Calculated properties

[MACE-MPA-0 (machine-learned potential)] stishovite (SiO2) (space group P42/mnm), Ge substituting for Si, 1 in 8: substitution energy = 3.12 eV
[DFT (LDA)] CuSb2AlTe5 (space group P3m1), neutral vacancy on the Sb sublattice (site 1 of 2), 36-atom host supercell, chemical potentials taken from the elemental phases (remark: doubtful: it includes the strain energy of another functional's geometry): defect formation enthalpy ΔHf = 0.67 eV
[SevenNet-l3i5 (machine-learned potential)] MoTiSi2 (space group Pmn2_1): bulk modulus B = 170 GPa
[SevenNet-l3i5+D3(BJ) (machine-learned potential)] GaAlO3 (space group R3c): volume per atom = 9.2 Å3/atom
[DFT-PBEsol] rock-salt TaC(001) surface, thickness t = 4.4 Å: work function φ = 3.35 eV; vs experiment: work function = 4.3 eV ((001) face, experiment quoted from Aizawa)
[DFT (r2SCAN)] Pb3GeSn2(010) surface (space group Imm2), thickness t = 7.0 Å (remark: doubtful: it includes the strain energy of another functional's geometry): surface formation energy = 0.53 J/m2
[PBE+D3(BJ)] BiSbSeTe2 (space group P2/m): average interlayer spacing = 9.809 angstrom
[DFT-PBE] In2PtSr(001) surface (space group Cmcm), thickness t = 8.0 Å: surface formation energy = 0.81 J/m2
[DFT-PBE] HgZnGa4S8 (space group P1), neutral S vacancy (site 1 of 4), 28-atom cell, from the pure elements: defect formation enthalpy ΔHf = 2.53 eV
[PBE+D3(BJ)] CdMgCl2Br2 (space group Cm): electron effective mass m* = 0.38 m_0
[revPBE+D3(BJ)] Ruddlesden-Popper PbBa2O4(001) surface (space group I4/mmm), thickness t = 20.1 Å: calculated Eg^dir = 1.147 eV
[PBE+D3(BJ)] VSn2SSe5 (space group Cm): average interlayer spacing = 5.772 angstrom
[hybrid DFT (HSE06)] ZrHfS4(010) surface (space group P2_1/m), thickness t = 7.5 Å: calculated Eg = 1.94 eV
[DFT-PBE] SiGeO4(100) surface (space group Cmmm), thickness t = 6.1 Å: mean distance to the closest neighbouring atom = 1.756 angstrom, height difference between the highest and lowest nuclei in the film = 5.853 angstrom, shortest interatomic distance = 1.673 angstrom
[DFT-PBEsol] WGe2(100) surface (space group I4/mmm), thickness t = 6.6 Å: mean density of states in a window of roughly ±0.2 eV centred on EF = 0.745 states/eV per atom
[TPSS] Ge5SiN8 (space group R-3m), S on the N site (next to 4 Ge), 1 of 16 replaced (remark: doubtful: it includes the strain energy of another functional's geometry): substitution energy = 3.32 eV